Calculated properties

NbTaSr2N2O4 (space group P4cc, no. 103), at a pressure of 2.5 GPa | mTASK | conduction-band effective mass 0.59 m₀
Ag3Rh3Co6Al4 (space group Cm) | r²SCAN | magnetization M 0.7 μ_B/atom
NbCrPt6 (space group P4/mmm) | MVS | density of states N(E) averaged over approximately EF ± 0.2 eV 0.716 states/eV per atom | near-EF spin polarization 43.67 % | maximum atom-resolved spin moment 3.612 μB
Zn3Ga2RuSc3 (space group P-62m, no. 189) | PBEsol | ΔHf -0.4 eV atom⁻¹
C4H7N3Se2 (space group P2_1/c, no. 14) | DD-RSH-CAM (remark: doubtful: the cells may differ in a second way, such as a distortion that only some of them made, so their differences needn't come from the stated change) | calculated lowest direct band-gap energy E_dir 3.042 eV
chalcopyrite MgGeAs2, +1.2% (100) biaxial strain | HSE06 | conduction-band effective mass 0.10 m₀
Tl2PbCaSe2Br2 (space group R3m, no. 160) | LDA | calculated band gap 1.1 eV
Pb2Cd2S3Te (space group P4mm) | MACE-MPA-0 (machine-learned potential) | ΔHf -0.4 eV atom⁻¹
Au2AgPSe4 (space group I-42m, no. 121) | HSE06 | calculated lowest direct band-gap energy E_dir 0.418 eV | directionally averaged hole effective mass (harmonic mean) 0.130 m₀
Fe2TaB (space group Cmcm, no. 63) | HSE06 | magnetization M 1.2 μ_B/atom
Y8Pd (space group P-62m) | PBEsol | density of states N(E) averaged over approximately EF ± 0.2 eV 1.276 states/eV per atom
ReCsCl6 (space group R-3m, no. 166) | r²SCAN | length of lattice vector a 6.823 Å | lattice constant c 18.46 Å | density 3.559 g/cm³ | avg. NN distance rNN 2.509 Å | d_min(Cl–first shell) 2.320 Å | longest Cl–neighbour distance in the first coordination sphere 2.320 Å
TiCoY2O6 (space group R-3, no. 148) | PBEsol | minimum optical phonon frequency ω_min at the Γ point (imaginary modes negative) -119.9 cm⁻¹
KCoGaF6 (space group P312) | r²SCAN | 589 nm reflectivity 3.148 % | refractive index at 589 nm 1.431 | extinction coefficient k at 589 nm 0.000 | refractive index at 193 nm 1.543 | extinction coefficient k at 193 nm 0.027
NbO2 (space group I4_1/amd, no. 141), -1.5% (001) biaxial strain | PBEsol | volume per atom 11 Å3/atom; vs experimental value: unstrained NbO2 (I41/a): volume = 11.72 Å³/atom (diffraction)
Pd2Yb (space group Fd-3m, no. 227) | PBEsol (remark: without LO-TO splitting) | highest-frequency Γ mode without LO–TO splitting 286 cm⁻¹